PET-OMat (a learned potential that was trained on PBE), at its own relaxed structure and not DFT's gives monoclinic lanthanum phosphate an enthalpy of formation of -3.04 eV/atom. When LaPO4 (P21/c) is measured, the formation enthalpy is -1994 kJ/mol (powder, 298 K, oxide melt solution calorimetry).
r2SCAN+rVV10, corrected for spin-orbit coupling gives Bi2MoO6 [P21/c, no. 14] an enthalpy of formation of -1.68 eV/atom.
BEEF-vdW predicts that trippkeite copper(II) metaarsenite has an enthalpy of formation of -1.00 eV/atom.
r²SCAN gives NbIr [P4/mmm] an enthalpy of formation of -0.59 eV/atom.
HSE06+D3 gives orthorhombic Ba2SiO4 [Pnma] an enthalpy of formation of -3.24 eV/atom. In experiments on it, the formation enthalpy is -2287.8 kJ/mol (298 K).
GGA-PBE predicts that beta-NaFeO2-type lithium gallium selenide has an enthalpy of formation of -0.92 eV/atom.
r2SCAN+D3 predicts that CsLiSO4 [Pnma] has an enthalpy of formation of -2.10 eV/atom.
SCAN gives cubic gallium antimonide an enthalpy of formation of -0.15 eV/atom. Experimentally, it has a formation enthalpy of -41.9 kJ/mol.
r2SCAN+rVV10 gives alpha-copper(I) thiocyanate an enthalpy of formation of 0.14 eV/atom.
vdW-DF2 gives rutile nickel fluoride an enthalpy of formation of -2.07 eV/atom. Measurements on it find a formation enthalpy of -651.5 kJ/mol (298 K).
revTPSS predicts that Nd2Te3 [Pnma] has an enthalpy of formation of -1.55 eV/atom. As measured, Nd2Te3 (phase not stated) has a formation enthalpy of -190 kcal/mol (298 K).
r2SCAN, corrected for spin-orbit coupling gives berthierite (FeSb2S4) [Pnma, no. 62] an enthalpy of formation of -0.34 eV/atom. In the lab, it shows a formation enthalpy of -256.2 kJ/mol (298.15 K, critical compilation of equilibrium and calorimetric data).
GGA-PBEsol gives Heusler Ru2TiSn [Fm-3m, no. 225] an enthalpy of formation of -0.58 eV/atom.
r2SCAN+D3 gives La3Si2 [P4/mbm] an enthalpy of formation of -0.72 eV/atom.
revTPSS gives CsErZnSe3 [Cmcm, no. 63] an enthalpy of formation of -1.47 eV/atom.
BEEF-vdW gives alpha-thorium dicarbide an enthalpy of formation of -0.30 eV/atom. As measured, it has a formation enthalpy of -117.2 kJ/mol (monoclinic, 298 K).
MS2 predicts that LaCu2 [P6/mmm] has an enthalpy of formation of -0.16 eV/atom.
HSE gives srebrodolskite (dicalcium ferrite) an enthalpy of formation of -2.37 eV/atom. Measurements on it find a formation enthalpy of -511.3 kcal/mol (298 K).
vdW-DF2 gives niobium triselenide [P21/m, no. 11] an enthalpy of formation of -0.60 eV/atom.
r2SCAN0 predicts that lanthanum tritelluride [Cmcm, no. 63] has an enthalpy of formation of -1.33 eV/atom.
PET-OMATPES (a learned potential that was trained on r2SCAN), at its own relaxed structure and not DFT's predicts that AlB2-type scandium diboride has an enthalpy of formation of -0.90 eV/atom. In the lab, it shows a formation enthalpy of -307 kJ/mol, or -1.061 eV/atom (AlB2 type, solution calorimetry).
r2SCAN+D3 predicts that tetragonal thallium indium ditelluride [I4/mcm, no. 140] has an enthalpy of formation of -0.48 eV/atom.
MACE-MPA-0 (a learned potential that was trained on PBE), at its own relaxed structure and not DFT's gives CdI2-type vanadium(II) chloride [P-3m1, no. 164] an enthalpy of formation of -1.14 eV/atom. In experiments on it, the formation enthalpy is -461.5 kJ/mol (hexagonal, 298 K).
r2SCAN0 gives spinel ZnSc2S4 an enthalpy of formation of -1.97 eV/atom.
r2SCAN+rVV10, corrected for spin-orbit coupling predicts that marcasite-type ruthenium diantimonide has an enthalpy of formation of -0.29 eV/atom. Experiment gives RuSb2 (Pnnm) a formation enthalpy of -50.39 kJ/mol (powder, high-temperature direct synthesis calorimetry).
r2SCAN+D4 predicts that lanthanum oxysulfate [C2/c, no. 15] has an enthalpy of formation of -3.01 eV/atom.
HSE06+D3 gives praseodymium hexaboride [Pm-3m, no. 221] an enthalpy of formation of -0.56 eV/atom.
PBE+D3 predicts that SrCu2O2 [I41/amd] has an enthalpy of formation of -1.37 eV/atom.
revPBE+D3 gives A15 vanadium-gallium an enthalpy of formation of -0.20 eV/atom.
r2SCANh predicts that CuMnO2 [C2/m, no. 12] has an enthalpy of formation of -1.54 eV/atom.
HSE06, corrected for spin-orbit coupling predicts that CsGdHgSe3 [Cmcm, no. 63] has an enthalpy of formation of -1.42 eV/atom.
HSE predicts that Na2CdSnS4 [C2] has an enthalpy of formation of -0.89 eV/atom.